Formula & Symmetry & Theory & Remark & Result & measured \\
\hline
Rh$_2$Zn$_6$Ga & C2/m, No. 12 & r2SCAN & - & stiffness coefficient c$_{44}$ 81.4 GPa; stiffness coefficient c$_{55}$ 78.1 GPa; stiffness coefficient c$_{66}$ 51.4 GPa; stiffness coefficient c$_{15}$ -0.9 GPa; stiffness coefficient c$_{25}$ -1.9 GPa; stiffness coefficient c$_{35}$ -5.3 GPa & - \\
Y$_8$PtIn$_2$ & C2/m, No. 12 & r2SCAN & - & stiffness coefficient c$_{46}$ 7.1 GPa & - \\
La5Mg4In4 & I4/m & r2SCAN & elastically unstable & stiffness coefficient c$_{16}$ 9.5 GPa & - \\
Mg$_6$In$_2$Sn & P4$_2$/mnm, No. 136 & r2SCAN & - & stiffness coefficient c$_{11}$ 66.7 GPa; stiffness coefficient c$_{12}$ 33.9 GPa; stiffness coefficient c$_{13}$ 34.0 GPa; stiffness coefficient c$_{33}$ 68.6 GPa; stiffness coefficient c$_{44}$ 19.1 GPa; stiffness coefficient c$_{66}$ 16.2 GPa & - \\
Sc3Zn4In2 & C2/m & r2SCAN & - & stiffness coefficient c$_{11}$ 132 GPa; stiffness coefficient c$_{12}$ 48.5 GPa; stiffness coefficient c$_{13}$ 37.2 GPa; stiffness coefficient c$_{22}$ 157 GPa; stiffness coefficient c$_{23}$ 56.2 GPa; stiffness coefficient c$_{33}$ 155 GPa & - \\
Cd2Ru2O7 & Fd-3m & r2SCAN & - & stiffness coefficient c$_{11}$ 287 GPa; stiffness coefficient c$_{12}$ 128 GPa; stiffness coefficient c$_{44}$ 97.0 GPa & - \\
CaMg11Pd & C2/m & r2SCAN & - & stiffness coefficient c$_{46}$ 0.5 GPa & - \\
Y$_3$Ag$_2$In$_3$ & P-62m, No. 189 & r2SCAN & - & stiffness coefficient c$_{11}$ 107 GPa; stiffness coefficient c$_{12}$ 51.7 GPa; stiffness coefficient c$_{13}$ 56.1 GPa; stiffness coefficient c$_{33}$ 79.7 GPa; stiffness coefficient c$_{44}$ 51.7 GPa & - \\
Sr$_5$N$_2$Se$_2$ & C2/m, No. 12 & r²SCAN+rVV10 & - & stiffness coefficient c$_{44}$ 32.9 GPa; stiffness coefficient c$_{55}$ 34.5 GPa; stiffness coefficient c$_{66}$ 33.1 GPa; stiffness coefficient c$_{15}$ 0.2 GPa; stiffness coefficient c$_{25}$ -7.3 GPa; stiffness coefficient c$_{35}$ 13.2 GPa & - \\
chalcopyrite silver thiogallate & - & r2SCAN & - & stiffness coefficient c$_{11}$ 90.0 GPa; stiffness coefficient c$_{12}$ 60.2 GPa; stiffness coefficient c$_{13}$ 59.5 GPa; stiffness coefficient c$_{33}$ 79.4 GPa; stiffness coefficient c$_{44}$ 24.2 GPa; stiffness coefficient c$_{66}$ 33.0 GPa & C11 87.9 GPa (tetragonal, single crystal, 298 K), C12 58.4 GPa (chalcopyrite, Brillouin scattering), C13 59.2 GPa (chalcopyrite, Brillouin scattering), C33 75.1 GPa (chalcopyrite), C44 24.1 GPa (tetragonal, single crystal, 298 K), C66 30.8 GPa (tetragonal, single crystal, 298 K) \\
Y3VO6 & R-3 & r²SCAN+U & - & stiffness coefficient c$_{11}$ 232 GPa; stiffness coefficient c$_{12}$ 147 GPa; stiffness coefficient c$_{13}$ 124 GPa; stiffness coefficient c$_{33}$ 193 GPa; stiffness coefficient c$_{44}$ 42.8 GPa; stiffness coefficient c$_{14}$ -19.2 GPa & - \\
Sr$_2$FeTiO$_6$ & P4/mmm, No. 123 & r²SCAN+U & - & stiffness coefficient c$_{11}$ 315 GPa; stiffness coefficient c$_{12}$ 106 GPa; stiffness coefficient c$_{13}$ 108 GPa; stiffness coefficient c$_{33}$ 306 GPa; stiffness coefficient c$_{44}$ 116 GPa; stiffness coefficient c$_{66}$ 116 GPa & - \\
Sr$_6$Bi$_2$AsP & P2$_1$/c, No. 14 & r²SCAN+rVV10 & - & stiffness coefficient c$_{46}$ -0.4 GPa & - \\
Ni$_2$CuIn & I4/mmm, No. 139 & r2SCAN & - & stiffness coefficient c$_{11}$ 220 GPa; stiffness coefficient c$_{12}$ 117 GPa; stiffness coefficient c$_{13}$ 147 GPa; stiffness coefficient c$_{33}$ 194 GPa; stiffness coefficient c$_{44}$ 93.5 GPa; stiffness coefficient c$_{66}$ 71.9 GPa & - \\
barium pyroarsenate & P-1, No. 2 & r2SCAN & - & stiffness coefficient c$_{11}$ 93.6 GPa; stiffness coefficient c$_{12}$ 16.5 GPa; stiffness coefficient c$_{13}$ 24.8 GPa; stiffness coefficient c$_{22}$ 95.4 GPa; stiffness coefficient c$_{23}$ 29.1 GPa; stiffness coefficient c$_{33}$ 112 GPa & - \\
MgInGa & Amm2 & r2SCAN & - & stiffness coefficient c$_{44}$ 6.9 GPa; stiffness coefficient c$_{55}$ 13.1 GPa; stiffness coefficient c$_{66}$ 11.3 GPa & - \\
Rh$_3$Zn$_5$ & Cmmm, No. 65 & r2SCAN & - & stiffness coefficient c$_{44}$ 48.3 GPa; stiffness coefficient c$_{55}$ 90.7 GPa; stiffness coefficient c$_{66}$ 113 GPa & - \\
CoRuF$_6$ & P1, No. 1 & r²SCAN+U & - & stiffness coefficient c$_{45}$ -1.6 GPa; stiffness coefficient c$_{46}$ 0.0 GPa; stiffness coefficient c$_{56}$ -2.1 GPa & - \\
Sr3CrSn2O9 & C2/m & r²SCAN+U & - & stiffness coefficient c$_{46}$ 2.3 GPa & - \\
Sr$_3$Cu$_4$Si$_2$ & C2/m, No. 12 & r2SCAN & - & stiffness coefficient c$_{44}$ 45.1 GPa; stiffness coefficient c$_{55}$ 18.7 GPa; stiffness coefficient c$_{66}$ 22.3 GPa; stiffness coefficient c$_{15}$ -10.6 GPa; stiffness coefficient c$_{25}$ -0.1 GPa; stiffness coefficient c$_{35}$ 1.5 GPa & - \\
La$_4$RhPtTe$_2$ & P2/m, No. 10 & r²SCAN+rVV10 & - & stiffness coefficient c$_{44}$ 21.2 GPa; stiffness coefficient c$_{55}$ 23.8 GPa; stiffness coefficient c$_{66}$ 26.8 GPa; stiffness coefficient c$_{15}$ -6.7 GPa; stiffness coefficient c$_{25}$ 7.1 GPa; stiffness coefficient c$_{35}$ 0.0 GPa & - \\
Sc$_5$Bi$_4$ & I4/m, No. 87 & r²SCAN+rVV10 & - & stiffness coefficient c$_{11}$ 55.3 GPa; stiffness coefficient c$_{12}$ 38.8 GPa; stiffness coefficient c$_{13}$ 25.7 GPa; stiffness coefficient c$_{33}$ 94.3 GPa; stiffness coefficient c$_{44}$ 19.8 GPa; stiffness coefficient c$_{66}$ 30.1 GPa & - \\
CaTi$_{11}$O$_{20}$ & P-1, No. 2 & r²SCAN+U & - & stiffness coefficient c$_{24}$ 4.8 GPa; stiffness coefficient c$_{25}$ -0.7 GPa; stiffness coefficient c$_{26}$ 5.0 GPa; stiffness coefficient c$_{34}$ 6.2 GPa; stiffness coefficient c$_{35}$ -6.3 GPa; stiffness coefficient c$_{36}$ 4.1 GPa & - \\
C$_4$H$_9$NOS$_2$ & P-1, No. 2 & r²SCAN+rVV10 & - & stiffness coefficient c$_{44}$ 9.0 GPa; stiffness coefficient c$_{55}$ 2.5 GPa; stiffness coefficient c$_{66}$ 9.2 GPa; stiffness coefficient c$_{14}$ 0.9 GPa; stiffness coefficient c$_{15}$ -2.3 GPa; stiffness coefficient c$_{16}$ -2.5 GPa & - \\
Sc$_3$Te & Cmcm, No. 63 & r2SCAN & - & stiffness coefficient c$_{44}$ 36.7 GPa; stiffness coefficient c$_{55}$ 62.9 GPa; stiffness coefficient c$_{66}$ 35.9 GPa & - \\
LuRhGe & Pnma, No. 62 & r2SCAN & - & stiffness coefficient c$_{11}$ 217 GPa; stiffness coefficient c$_{12}$ 74.2 GPa; stiffness coefficient c$_{13}$ 95.0 GPa; stiffness coefficient c$_{22}$ 226 GPa; stiffness coefficient c$_{23}$ 129 GPa; stiffness coefficient c$_{33}$ 212 GPa & - \\
FeCo$_5$ & Cmmm, No. 65 & r2SCAN & - & stiffness coefficient c$_{11}$ 243 GPa; stiffness coefficient c$_{12}$ 178 GPa; stiffness coefficient c$_{13}$ 192 GPa; stiffness coefficient c$_{22}$ 258 GPa; stiffness coefficient c$_{23}$ 176 GPa; stiffness coefficient c$_{33}$ 246 GPa & - \\
Bi$_2$FeInO$_6$ & R3, No. 146 & r²SCAN+U & - & stiffness coefficient c$_{15}$ 7.0 GPa & - \\
Ca$_2$GaAlO$_5$ & Ima2, No. 46 & r2SCAN & - & stiffness coefficient c$_{11}$ 241 GPa; stiffness coefficient c$_{12}$ 143 GPa; stiffness coefficient c$_{13}$ 108 GPa; stiffness coefficient c$_{22}$ 248 GPa; stiffness coefficient c$_{23}$ 52.5 GPa; stiffness coefficient c$_{33}$ 264 GPa & - \\
La$_6$SbAs$_3$Se$_2$ & C2/m, No. 12 & r²SCAN+rVV10 & - & stiffness coefficient c$_{46}$ 22.0 GPa & - \\
SrPdAg$_4$ & P-6m2, No. 187 & r2SCAN & - & stiffness coefficient c$_{11}$ 115 GPa; stiffness coefficient c$_{12}$ 56.7 GPa; stiffness coefficient c$_{13}$ 59.1 GPa; stiffness coefficient c$_{33}$ 148 GPa; stiffness coefficient c$_{44}$ 30.1 GPa & - \\
CsCdAuS$_2$ & Cmme, No. 67 & r²SCAN+rVV10 & - & stiffness coefficient c$_{11}$ 40.2 GPa; stiffness coefficient c$_{12}$ 11.3 GPa; stiffness coefficient c$_{13}$ 17.7 GPa; stiffness coefficient c$_{22}$ 45.2 GPa; stiffness coefficient c$_{23}$ 26.8 GPa; stiffness coefficient c$_{33}$ 42.1 GPa & - \\